1. HgGaBr4 (P-1), at 1.5 GPa: PET-MAD-S 1.6+D3(BJ) (machine-learned potential) (remark: without LO-TO splitting) top zone-centre optical mode 295 cm⁻¹
2. WP (tungsten monophosphide) (P-6m2): PET-OMAD-S (machine-learned potential) energy relative to the Pnma phase -28.37 meV per atom
3. BaZn3In (I4mm): DFT (PBEsol) V/N 23.0 Å³/atom
4. La6Zn4AlSi (I4/mmm): r2SCAN meta-GGA formation enthalpy -0.37 eV/atom
5. B33 NiTi (Cmcm), -0.5% biaxial strain in the (001) plane: r2SCAN meta-GGA longest center-to-vertex distance in the Ni coordination polyhedron 2.883 Å, strain along the (001) plane normal 0.572 %
6. TaRhCu4 (F-43m): DFT (PBEsol) intrinsic resistivity at 300 K 22.8 μΩ-cm
7. Hf2Pb (Cmcm): r2SCAN meta-GGA DOS within ~0.2 eV of EF 0.752 states/eV per atom
8. Ag3TeO4F (P-43m): optPBE-vdW theoretical band gap Eg 0.00 eV
9. Li2BaCdSb2 (C2/m): HSE06 hybrid DFT formation enthalpy -0.77 eV/atom
10. SrGeAs2O8 (C2/m), on the lattice of BaGeAs2O8: r2SCAN+D3(BJ) theoretical Eg (direct) 3.757 eV
11. ordered Sn0.5Ge0.25Si0.25 (C2), +2.4% uniaxial strain along [100]: GFN1-xTB (tight binding) E_strain 3.568 meV per atom, axial stress under uniaxial loading (tensile positive) 1.673 GPa
12. NiGe (nickel monogermanide) (P4/nmm), -4.5% biaxial strain in the (110) plane: DFT (PBEsol) V/N 12.0 Å³/atom [expt.: unstrained NiGe (Pnma): volume = 13.40 Å³/atom (diffraction)]
13. Pt3Cu5 (R-3m): optB88-vdW V/N 13.6 Å³/atom
14. SrRu2O6 (P-31m), +0.8% biaxial strain in the (10-10) plane: r2SCAN meta-GGA lowest q = 0 optical phonon frequency ν_opt (minus sign if imaginary) 105.8 cm⁻¹
15. Ti2Se (P63/mmc): r2SCAN+SOC formation enthalpy -0.82 eV/atom
16. Lu2AgSn (Fm-3m): rev-vdW-DF2 DOS within ~0.2 eV of EF 0.963 states/eV per atom, average Fermi velocity 3.169 10⁵ m/s
17. V3CrW2 (Amm2): HSE06 hybrid DFT (remark: doubtful: the reference from which the result counts may be unsound) formation enthalpy 0.11 eV/atom
18. BeCdZn2Te4 (R3m): DFT (PBEsol) electron effective mass 0.10 m0
19. ZrIrCuIn (F-43m): MACE-MPA-0 (machine-learned potential) V/N 17.3 Å³/atom
20. ordered Cd0.4Hg0.6Te (I-4m2): DFT-LDA (remark: doubtful: it includes the strain energy of another functional's geometry) formation enthalpy -0.16 eV/atom
21. SbAs3O4F4 (P1): DFT-LDA formation enthalpy -1.69 eV/atom
22. Hf4Cr (I4/m): r2SCAN meta-GGA formation enthalpy 0.15 eV/atom
23. SrZnGeS4 (I-4): DFT (PBEsol) ΘD (elastic) 279.9 K
24. RuAg (Pm-3m): PET-MAD-S 1.6 (machine-learned potential) V/N 15.2 Å³/atom